Task: estimate the DFT (PBEsol) result for zinc-blende HfC [F-43m].
Answer: polycrystalline shear modulus in the Voigt-Reuss-Hill approximation 21.52 GPa, VRH-averaged elastic modulus E 61.89 GPa and relative energy (rocksalt phase = 0) 740.7 meV per atom
Experimentally, HfC (Fm-3m) has a shear modulus of 193 GPa (polycrystal, 298 K, C/Hf 0.967, adjusted to zero porosity) and a Young's modulus of 460 GPa.

Task: estimate the PET-MAD-S 1.6 (machine-learned potential) result for rhombohedral In<sub>3</sub>AlSb<sub>2</sub>As<sub>2</sub> [R3m].
Answer: polycrystalline shear modulus in the Voigt-Reuss-Hill approximation 24.59 GPa, VRH-averaged elastic modulus E 63.48 GPa, single-crystal elastic constant C11 85.30 GPa, single-crystal elastic constant C12 33.55 GPa, single-crystal elastic constant C13 29.42 GPa and single-crystal elastic constant C33 100.9 GPa

Task: estimate the PET-OMat-S (machine-learned potential) result for orthorhombic CdMgHg<sub>2</sub>STe<sub>3</sub> [Aem2].
Answer: polycrystalline shear modulus in the Voigt-Reuss-Hill approximation 13.29 GPa, VRH-averaged elastic modulus E 35.54 GPa, ω<sub>max</sub>(Γ) of the simulation cell 319.7 1/cm, E − E(Pm ordering) -0.129 meV per atom, polycrystalline Poisson's ratio ν (Hill average) 0.337 and polycrystalline longitudinal sound velocity 3.017 km/s

Task: estimate the DFT (LDA) result for 1T-SnSe<sub>2</sub> [P-3m1].
Answer: polycrystalline shear modulus in the Voigt-Reuss-Hill approximation 20.16 GPa, VRH-averaged elastic modulus E 52.48 GPa, single-crystal elastic constant C11 110.1 GPa, single-crystal elastic constant C12 33.89 GPa, single-crystal elastic constant C13 30.06 GPa and single-crystal elastic constant C33 40.55 GPa

Q: What does MACE-MPA-0 (machine-learned potential) give for monoclinic Y<sub>2</sub>HfSiO<sub>7</sub> [Cm]?
A: The polycrystalline shear modulus in the Voigt-Reuss-Hill approximation is 36.29 GPa and the VRH-averaged elastic modulus E is 97.72 GPa.

Task: estimate the PET-OMAD-S (machine-learned potential) result for monoclinic Zr<sub>2</sub>TiN<sub>3</sub> [P2/m].
Answer: polycrystalline shear modulus in the Voigt-Reuss-Hill approximation 135.7 GPa, VRH-averaged elastic modulus E 343.7 GPa, polycrystalline Poisson's ratio ν (Hill average) 0.267, polycrystalline longitudinal sound velocity 7.893 km/s, transverse sound velocity v<sub>t</sub> of the polycrystalline aggregate 4.454 km/s and Debye temperature from elastic constants 662.8 K

Task: estimate the DFT (PBE) result for trigonal Hg<sub>2</sub>STe [P3m1].
Answer: polycrystalline shear modulus in the Voigt-Reuss-Hill approximation 11.33 GPa, VRH-averaged elastic modulus E 30.98 GPa, single-crystal elastic constant C11 53.42 GPa, single-crystal elastic constant C12 33.11 GPa, single-crystal elastic constant C13 26.73 GPa and single-crystal elastic constant C33 70.34 GPa

Task: estimate the PET-OMAD-S (machine-learned potential) result for trigonal PdPtSbSn [P3m1].
Answer: polycrystalline shear modulus in the Voigt-Reuss-Hill approximation 38.72 GPa, VRH-averaged elastic modulus E 104.9 GPa, single-crystal elastic constant C11 155.1 GPa, single-crystal elastic constant C12 101.3 GPa, single-crystal elastic constant C13 91.74 GPa and single-crystal elastic constant C33 205.5 GPa

Task: estimate the MACE-MPA-0 (machine-learned potential) result for CoIrSi4 [P4/mmm].
Answer: polycrystalline shear modulus in the Voigt-Reuss-Hill approximation 37.18 GPa, VRH-averaged elastic modulus E 103.7 GPa, single-crystal elastic constant C11 229.2 GPa, single-crystal elastic constant C12 102.2 GPa, single-crystal elastic constant C13 153.2 GPa and single-crystal elastic constant C33 217.6 GPa

Task: estimate the MACE-MPA-0 (machine-learned potential) result for rhombohedral HgB<sub>2</sub>ZrO<sub>6</sub> [R-3].
Answer: polycrystalline shear modulus in the Voigt-Reuss-Hill approximation 27.19 GPa, VRH-averaged elastic modulus E 75.42 GPa, single-crystal elastic constant C11 214.4 GPa, single-crystal elastic constant C12 104.2 GPa, single-crystal elastic constant C13 75.46 GPa and single-crystal elastic constant C33 120.5 GPa

Task: estimate the PET-OMAD-S (machine-learned potential) result for trigonal BaSrHgP<sub>2</sub> [P3m1].
Answer: polycrystalline shear modulus in the Voigt-Reuss-Hill approximation 21.77 GPa, VRH-averaged elastic modulus E 55.83 GPa, single-crystal elastic constant C11 82.71 GPa, single-crystal elastic constant C12 38.60 GPa, single-crystal elastic constant C13 27.79 GPa and single-crystal elastic constant C33 49.15 GPa

Task: estimate the SevenNet-l3i5 (machine-learned potential) result for monoclinic GeCO<sub>4</sub> [Cc].
Answer: polycrystalline shear modulus in the Voigt-Reuss-Hill approximation 33.90 GPa, VRH-averaged elastic modulus E 81.15 GPa, polycrystalline Poisson's ratio ν (Hill average) 0.197, polycrystalline longitudinal sound velocity 5.018 km/s, transverse sound velocity v<sub>t</sub> of the polycrystalline aggregate 3.082 km/s and Debye temperature from elastic constants 448.3 K

Q: What does DFT (PBEsol) give for trigonal SiS<sub>2</sub> [P3<sub>2</sub>21]?
A: The polycrystalline shear modulus in the Voigt-Reuss-Hill approximation is 16.86 GPa, the VRH-averaged elastic modulus E is 43.51 GPa, the single-crystal elastic constant C11 is 47.20 GPa, the single-crystal elastic constant C12 is 29.10 GPa and the single-crystal elastic constant C13 is 14.27 GPa.

Task: estimate the MACE-MPA-0 (machine-learned potential) result for trigonal Ir<sub>2</sub>AlSi<sub>2</sub> [P-3m1].
Answer: polycrystalline shear modulus in the Voigt-Reuss-Hill approximation 72.60 GPa, VRH-averaged elastic modulus E 195.0 GPa, single-crystal elastic constant C11 304.2 GPa, single-crystal elastic constant C12 144.0 GPa, single-crystal elastic constant C13 171.4 GPa and single-crystal elastic constant C33 283.2 GPa

Task: estimate the MACE-MPA-0 (machine-learned potential) result for Li6CdCl8 [Fm-3m].
Answer: polycrystalline shear modulus in the Voigt-Reuss-Hill approximation 17.86 GPa, VRH-averaged elastic modulus E 45.15 GPa, single-crystal elastic constant C11 49.64 GPa, single-crystal elastic constant C12 23.07 GPa, single-crystal elastic constant C44 21.77 GPa and polycrystalline Poisson's ratio ν (Hill average) 0.264

Task: estimate the PET-MAD-S 1.6 (machine-learned potential) result for cubic Ge<sub>7</sub>C [P-43m].
Answer: polycrystalline shear modulus in the Voigt-Reuss-Hill approximation 52.28 GPa, VRH-averaged elastic modulus E 129.2 GPa, single-crystal elastic constant C11 133.7 GPa, single-crystal elastic constant C12 55.33 GPa and single-crystal elastic constant C44 63.42 GPa

Task: estimate the DFT (PBE) result for tetragonal Al<sub>2</sub>AsP [P-4m2].
Answer: polycrystalline shear modulus in the Voigt-Reuss-Hill approximation 43.68 GPa, VRH-averaged elastic modulus E 109.7 GPa, single-crystal elastic constant C11 141.7 GPa, single-crystal elastic constant C12 28.01 GPa and single-crystal elastic constant C13 54.64 GPa

Q: What does PET-OMAD-S (machine-learned potential) give for tetragonal HfZrCN [P4/mmm]?
A: The polycrystalline shear modulus in the Voigt-Reuss-Hill approximation is 160.9 GPa, the VRH-averaged elastic modulus E is 393.7 GPa, the single-crystal elastic constant C11 is 443.9 GPa, the single-crystal elastic constant C12 is 174.3 GPa, the single-crystal elastic constant C13 is 90.96 GPa and the single-crystal elastic constant C33 is 530.9 GPa.

Task: estimate the MACE-MPA-0 (machine-learned potential) result for zinc-blende MgSe.
Answer: polycrystalline shear modulus in the Voigt-Reuss-Hill approximation 19.03 GPa, VRH-averaged elastic modulus E 50.64 GPa, single-crystal elastic constant C11 65.10 GPa, single-crystal elastic constant C12 42.09 GPa and single-crystal elastic constant C44 26.67 GPa

Q: What does PET-MAD-S 1.6 (machine-learned potential) give for MoN [P63/mmc] (on the lattice of NbN)?
A: The polycrystalline shear modulus in the Voigt-Reuss-Hill approximation is 112.9 GPa, the VRH-averaged elastic modulus E is 293.5 GPa, the single-crystal elastic constant C11 is 381.3 GPa, the single-crystal elastic constant C12 is 163.4 GPa, the single-crystal elastic constant C13 is 160.3 GPa and the single-crystal elastic constant C33 is 481.8 GPa.
Measurements on unstrained MoN (P63mc) find a shear modulus of 190 GPa (ultrasonic sound velocities).

Q: What does PET-OMat-S (machine-learned potential) give for rhombohedral CoPt<sub>3</sub>Si<sub>8</sub> [R-3m]?
A: The polycrystalline shear modulus in the Voigt-Reuss-Hill approximation is 23.39 GPa, the VRH-averaged elastic modulus E is 66.60 GPa, the single-crystal elastic constant C11 is 186.1 GPa, the single-crystal elastic constant C12 is 112.1 GPa, the single-crystal elastic constant C13 is 128.5 GPa and the single-crystal elastic constant C33 is 204.1 GPa.

Q: What does PBEsol+D3(BJ) give for hexagonal MgBeSe<sub>2</sub> [P6<sub>3</sub>mc] (remark: doubtful)?
A: The polycrystalline shear modulus in the Voigt-Reuss-Hill approximation is 21.41 GPa, the VRH-averaged elastic modulus E is 58.14 GPa, the single-crystal elastic constant C11 is 102.6 GPa, the single-crystal elastic constant C12 is 50.36 GPa, the single-crystal elastic constant C13 is 43.18 GPa and the single-crystal elastic constant C33 is 138.3 GPa.

Q: What does PET-OMat-S (machine-learned potential) give for hexagonal TiZrC<sub>2</sub> [P6<sub>3</sub>mc]?
A: The polycrystalline shear modulus in the Voigt-Reuss-Hill approximation is 43.32 GPa, the VRH-averaged elastic modulus E is 118.5 GPa, the single-crystal elastic constant C11 is 221.6 GPa, the single-crystal elastic constant C12 is 189.2 GPa, the single-crystal elastic constant C13 is 94.20 GPa and the single-crystal elastic constant C33 is 187.5 GPa.

Task: estimate the PET-OMat-S (machine-learned potential) result for monoclinic Ru<sub>3</sub>Ga<sub>2</sub>Sb<sub>2</sub> [C2/m].
Answer: polycrystalline shear modulus in the Voigt-Reuss-Hill approximation 37.61 GPa and VRH-averaged elastic modulus E 100.4 GPa